DFT results

At the DFT (PBEsol) level, WV2O8 [#35] (-1% biaxial strain in the (001) plane) shows an electron effective mass of 0.73 m_e.
According to TASK, CdAl4Sb4Se [R3m] has a hole mass (harmonic mean over directions) of 0.274 m_e.
At the hybrid DFT (HSE06) level, BeLiNaGeSe4 [#82] shows a computed smallest direct gap of 3.457 eV and a hole mass (harmonic mean over directions) of 0.614 m_e.
According to DFT (PBEsol), ordered CoS0.25Se0.75 [#31] has a computed band gap of 0.00 eV.
According to DFT (PBEsol), Mg3GaSn4 [Pmmm] has a bulk modulus of 52 GPa.
According to EAM (force field), Fe9Co2Ni [P4/mmm] has a lowest optical phonon at the zone centre (negative if imaginary) of 105.2 cm⁻¹.
According to DFT (r2SCAN), VAl2 [I4/mmm] (remark: not the ground state) has a magnetic moment of 0.34 μB/atom.
According to EAM (force field), MoPd3 [R-3m] has a volume of 15.4 Å³/atom.
At the TPSS level, V4Mo3Ni [P4/mmm] shows a density of states within about 0.2 eV of the Fermi level of 0.995 states/eV per atom, a spin polarisation near the Fermi level of 13.05 % and a largest spin moment on one atom of 0.382 μB.
At the SevenNet-l3i5 (machine-learned potential) level, CoP2O6 [P-31m] (remark: not the ground state) shows a shear modulus (Hill average) of 73.98 GPa, a Young's modulus (Hill average) of 192.5 GPa, an elastic constant C11 of 412.1 GPa, an elastic constant C12 of 166.9 GPa, an elastic constant C13 of 41.67 GPa and an elastic constant C33 of 232.1 GPa.
At the DFT (r2SCAN) level, D03 GaMn3 [#225] (remark: not the ground state) shows a bulk modulus of 115 GPa.
According to HSE06+D3, HfOCl2 [#160] (at 0.5 GPa) has a computed smallest direct gap of 4.317 eV.
According to DFT (PBEsol), AlInZrNb [#99] (remark: doubtful) has a mean Fermi velocity of 4.136 10⁵ m/s.
According to DFT (LDA), tungsten dioxide [#141] has a volume of 10.4 Å³/atom. Measurements on WO2 (P21/c) find a volume of 11.09 Å³/atom (diffraction).
According to DFT (PBEsol), ZnPbTe2 [#166] (at 1 GPa) has a volume of 26.9 Å³/atom.
At the hybrid DFT (HSE06) level, VNbHf2O8F2 [#8] (at 2 GPa) shows a computed smallest direct gap of 4.682 eV.
At the rVV10 level, C32H26N2O4 [P-1] shows a formation energy of -0.25 eV/atom.
At the EAM (force field) level, AlNiPdTi [#187] shows a volume of 16.2 Å³/atom.
According to DFT (PBEsol), GeSiCSn [I212121] (-1% uniaxial strain along [010]) (remark: doubtful: the gap is so narrow that the bands may be inverted) has a hole mass (harmonic mean over directions) of 0.204 m_e.
At the DFT (r2SCAN) level, NbHf4N4 [#87] shows a density of 12.67 g/cm³, a mean distance to the nearest neighbour of 2.213 Å, a lattice constant a of 7.049 Å, a lattice constant c of 4.552 Å and a mean distance from the Hf site to its 5 nearest neighbours of 2.241 Å.
According to vdW-DF-cx, PbBaBr [#166] has a bulk modulus of 31 GPa.
According to DFT (PBEsol), GaAlO3 [#15] (+0.8% biaxial strain in the (001) plane) has a volume of 9.9 Å³/atom.
According to PET-MAD-S 1.6 (machine-learned potential), A15 triniobium aluminide (-1% uniaxial strain along [001]) has a volume of 17.5 Å³/atom.
At the DFT (r2SCAN) level, PtSn2NbTe7Se [#6] (-1.5% uniaxial strain along [001]) shows a density of states within about 0.4 eV of the Fermi level of 0.493 states/eV per atom.